orthorhombic Ag2HgGeS2Se2 (space group Fmm2) by B1WC -> mean atomic volume 24.0 Å3/atom
trigonal SrNiTeO6 (space group P312), +3.6% isotropic strain within the (0001) plane by r2SCAN+rVV10 -> mean atomic volume 13.5 Å3/atom
ScZrRuFe (space group F-43m), -1.5% biaxial strain in the (001) plane by PET-OMat-S (machine-learned potential) -> E(ε) − E(0) 6.602 meV per atom, average in-plane normal stress (+ tensile, − compressive) -4.410 GPa
orthorhombic Rh2AuZn3 (space group Cmmm) by hybrid DFT (HSE06) -> mean atomic volume 14.1 Å3/atom
orthorhombic Cs2Rb3AgO2Te (space group Pmm2) by MACE-MPA-0 (machine-learned potential) -> enthalpy of formation -1.02 eV atom⁻¹
tetragonal Ga4BAs5 (space group I-4m2), -2% uniaxial deformation along [100] by r2SCAN+D4 -> computed bandgap energy 0.66 eV
Zn2Ge2P3Sb (space group C2) by DD-r2SCANH -> computed minimum direct energy gap 1.374 eV
BaSi2 (space group P4332), -1% biaxial strain in the (111) plane by DFT (LDA) (remark: without LO-TO splitting) -> maximum zone-center phonon frequency (no LO-TO splitting) 391 cm⁻¹ [observed: BaSi2 (orthorhombic, Pnma): highest zone-centre phonon = 486 cm⁻¹ (film, Raman microscopy)]
famatinite Cu3SbS4 (space group I-42m) by DFT (r2SCAN) -> lattice parameter a 5.370 Å, unit cell dimension c 10.74 Å, D_calc 4.723 g cm⁻³, average nearest-neighbor distance ⟨d_NN⟩ 2.307 Å [observed: a = 5.384, c = 10.77 Å (famatinite, tetragonal), density = 4.687 g/cm³ (famatinite, 299 K, X-ray density)]
orthorhombic ordered CsCl0.2I0.8 (space group Immm), lattice parameters set to Rb5ClI4 values by hybrid DFT (HSE06) -> computed bandgap energy 5.17 eV
tetragonal YSc3Cu4 (space group P4/mmm) by SevenNet-0 (machine-learned potential) -> enthalpy of formation -0.29 eV atom⁻¹
AuZn4 (space group I4/mmm) by DFT (PBEsol) -> computed bandgap energy 0.00 eV